Calculated properties

Within r2SCAN, MgAgBa2 (Amm2) is found to have a heat of formation of -0.12 eV atom⁻¹.
Y3Zn2Al (P4/mmm) was studied in r2SCAN+SOC, where its heat of formation equals -0.43 eV atom⁻¹.
Within r2SCAN, CuAu3 (I4/mmm) is found to have a mean atomic volume of 16.2 Å³/atom. As measured, CuAu3 (Pm-3m) has a volume of 15.76 Å³/atom (diffraction).
Within LDA, CdMg2CaO4 (Cmmm) is found to have a ⟨ε∞⟩ of 4.046 and a directionally averaged long-wavelength refractive index of 2.011.
Within r2SCAN+D4, Al3Ga5C2O8 (P1) (remark: doubtful) is found to have a mh* (harmonic average over directions) of 6.740 mₑ.
Within LDA, Mn2OSe (I-42d) (remark: not the ground state) is found to have a maximum site-projected spin moment of 4.217 Bohr magnetons.
Zn6CdS7 (R3m) (shear strain of +3.6% between the [11-20] and [0001] directions) was studied in HSE06, where its avg. NN distance rNN equals 2.358 Å, its shortest bond length from S to its first coordination sphere equals 2.342 Å and its longest S bond length in the first coordination shell equals 2.535 Å.
CuKCl2 (I-42d) was studied in r2SCAN (remark: without LO-TO splitting), where its ω_max(Γ) equals 263 cm⁻¹.
Within r2SCAN, Hf6N2O (P-31m) (pressure: 2.5 GPa) is found to have a unit-cell parameter a of 5.551 Å, a length of lattice vector c of 5.089 Å, a mass density of 13.64 g cm⁻³, an avg. NN distance rNN of 2.234 Å, a shortest bond length from Hf to its first coordination sphere of 2.230 Å and a longest Hf bond length in the first coordination shell of 2.267 Å.
Within PBEsol, hawleyite (cadmium sulfide) is found to have a highest zone-center phonon frequency of the computed cell of 285.6 cm⁻¹.
Within PET-OMat-S (machine-learned potential), barium calcium tungstate (C2/m) (+1% uniaxial strain parallel to [001]) is found to have a mean atomic volume of 15.5 Å³/atom. As measured, unstrained Ba2CaWO6 (I4/m) has a volume of 14.81 Å³/atom (diffraction).
Within PET-OMat-S (machine-learned potential), Sc4MgC2S (P-6m2) is found to have a lowest optical phonon frequency at Γ (imaginary shown as negative) of 77.03 cm⁻¹.
Tl2LaAcSe2S2 (P2/m) (shear strain of +2.25% between the [010] and [100] directions) was studied in PBEsol, where its lowest optical phonon frequency at Γ (imaginary shown as negative) equals 18.47 cm⁻¹, its ⟨ε∞⟩ equals 7.480 and its directionally averaged long-wavelength refractive index equals 2.735.
Within PBEsol, InZrSc (I4mm) is found to have a bulk modulus of 85 GPa.
Within LDA, Zn3MnSe4 (P-43m) is found to have a net spin moment of 0.62 μB/atom.
Within GW (G₀W₀@PBE), wurtzite cadmium selenide (P63mc) is found to have a theoretical minimum direct band gap of 1.217 eV. Experimentally, CdSe (P63mc) has a band gap of 1.73 eV (wurtzite, at Γ).